DFT results

According to SOGGA, LuYSrH8 (Pmmm) (superlattice period 1 + 1) has a formation energy of -0.37 eV/atom.

At the r2SCAN level, Ga4Pt4YLa (P4/nmm) (superlattice period 2 + 2) shows a density of 11.35 g/cm³, a mean distance to the nearest neighbour of 2.643 Å, a lattice constant a of 4.199 Å, a lattice constant c of 21.36 Å, a mean distance from La to its 16 nearest neighbours of 3.332 Å and a mean distance from Y to its 16 nearest neighbours of 3.283 Å.

According to HSE06, Ir4CoFeMo2 (Pmmm) (superlattice period 2 + 2) has a calculated band gap of 0.00 eV.

According to PET-OMat-S (machine-learned potential), Al2Pt3Co (Cm) has a formation energy of -0.61 eV/atom.

At the PBEsol level, ordered Cr4In0.5Ga0.5 (P4/m) (superlattice period 1 + 1) (remark: not the ground state; doubtful) shows a density of states within about 0.4 eV of the Fermi level of 0.745 states/eV per atom.

According to SevenNet-l3i5 (machine-learned potential), Hf4Sc2AsP (Amm2) (superlattice period 1 + 1) has a formation energy of -0.73 eV/atom.

At the LDA level, InSr2Si (Amm2) shows a calculated band gap of 0.00 eV.

At the r2SCAN level, Pt3Rb2Se2S2 (Fmm2) (superlattice period 1 + 1) shows a density of 6.795 g/cm³, a mean distance to the nearest neighbour of 2.666 Å, a lattice constant a of 6.496 Å, a lattice constant b of 11.12 Å, a lattice constant c of 13.24 Å and a mean distance from S to its 3 nearest neighbours of 2.358 Å.

According to r2SCAN, AuNi2Y2 (Cmmm) has a density of states within about 0.4 eV of the Fermi level of 0.712 states/eV per atom.

According to r2SCAN, Sn2Mg2Sr (I4/mmm) has a volume of 28.1 Å³/atom.

At the r2SCAN level, Co4Y2SiGe (C2/m) (superlattice period 2 + 2) shows a magnetic moment of 0.21 μB/atom.

According to WC, PtRuMo2Si2 (Pmc2_1) (superlattice period 1 + 1) (remark: doubtful: it includes the strain energy of another functional's geometry) has a formation energy of -0.47 eV/atom.

According to M06-SX, lanthanum sulfochloride (LaSCl) (P4/nmm) has a calculated band gap of 2.02 eV.

According to r2SCAN, RhY (P6_3/mmc) has a volume of 22.1 Å³/atom. Experiment gives RhY (Pm-3m) a volume of 19.77 Å³/atom (diffraction).

At the PET-OMat-S (machine-learned potential) level, ScSmAs2 (R-3m) shows a bulk modulus of 76 GPa.

At the PBEsol level, SnCdPb2Se4 (P2/m) shows a formation energy of -0.49 eV/atom.

At the PET-OMAD-S (machine-learned potential) level, PdIrHf2Si2 (P2_1/c) (superlattice period 2 + 2) shows a volume of 15.6 Å³/atom.

According to PBEsol, CaBeSbH (P3m1) has a volume of 16.7 Å³/atom.

According to HSE06+D3, a 2D sheet of Te2As2S (two monolayers in the same orientation, tellurium above sulfur) has a lattice constant a of 3.869 Å, a mean distance to the nearest neighbour of 2.734 Å, a height between the outermost atoms of 16.02 Å and a spacing of the two layers' centres of 9.685 Å.

At the WC level, Sn2Au3Ag3 (Pmm2) (superlattice period 1 + 1) shows a volume of 18.5 Å³/atom.

According to LDA, ZnNi4Ta (F-43m) has a volume of 11.5 Å³/atom.

At the PBEsol level, Al2BeTe4 (I-4) shows a volume of 28.1 Å³/atom.

At the vdW-DF3-opt1 level, ZrSeS (P2/m) shows a volume of 23.5 Å³/atom.

According to r2SCAN, LaNi2In (Pmma) has a volume of 19.3 Å³/atom.